Calculated properties

r²SCAN run on AgMgBe2AlTe5 (P1) finished: electronic part of the relative permittivity at the r²SCAN level = 6.87
r²SCAN run on Li2O (I41/amd) finished: electronic part of the relative permittivity at the r²SCAN level = 2.63; vs measured: Li2O (Fm-3m): electronic permittivity = 2.68 (infrared reflectivity)
r²SCAN run on Na2CdBr4 (Pbam) finished: electronic part of the relative permittivity at the r²SCAN level = 3.26
r²SCAN run on InSnTaO6 (P312) finished: electronic part of the relative permittivity at the r²SCAN level = 4.78
r²SCAN run on Cu2ZnBr4 (I-42m) finished: electronic part of the relative permittivity at the r²SCAN level = 4.29
r²SCAN run on MgBeS2 (I-42d) finished: electronic part of the relative permittivity at the r²SCAN level = 4.37
r²SCAN run on Zn2InPSe2 (Imm2) finished: electronic part of the relative permittivity at the r²SCAN level = 7.48
r²SCAN run on ZnBeS2 (I-42d) finished: electronic part of the relative permittivity at the r²SCAN level = 5.24